DFT results

Co2Pt7 (Fmmm, no. 69)
functional: WC
net spin moment: 0.66 μB/atom

Sc2YAlN4 (P4mm), on the lattice of Sc2InAlN4
functional: LDA
computed band gap: 0.00 eV

TaMo8 (I4/mmm, no. 139), biaxially strained by +1% in the (100) plane
functional: r2SCAN
atomic volume: 16.1 A^3/atom

LiCa2AgCl6 (R3), +2% biaxial strain in the (0001) plane, other dimensions held
functional: HSE06
average distance from each atom to its closest neighbor: 2.613 Å
min. Cl–1NN distance: 2.524 Å
maximum distance from Cl to its first-shell neighbors: 3.223 Å

SnGe4S3Te2 (R3m, no. 160), biaxially strained by +2.4% in the (0001) plane
functional: TPSS
electron effective mass m*: 0.33 m_0

Zr2Si (I4/mcm, no. 140), under uniaxial strain of +1.2% in the [110] direction
functional: CHGNet 0.3.0 (machine-learned potential)
atomic volume: 19.7 A^3/atom
lab value: unstrained Zr2Si (I4/mcm): volume = 19.29 Å³/atom (diffraction)

FeGaI6 (Cm, no. 8), P = 0.5 GPa
functional: mTASK
largest local spin magnetic moment μ_spin: 3.929 μB

BaSb (P63/mmc)
functional: SCAN+rVV10
DOS near E_F (about ±0.2 eV): 1.135 states/eV per atom
average Fermi velocity: 3.415 10⁵ m/s
total-energy difference E − E_P-62m: 382.4 meV per atom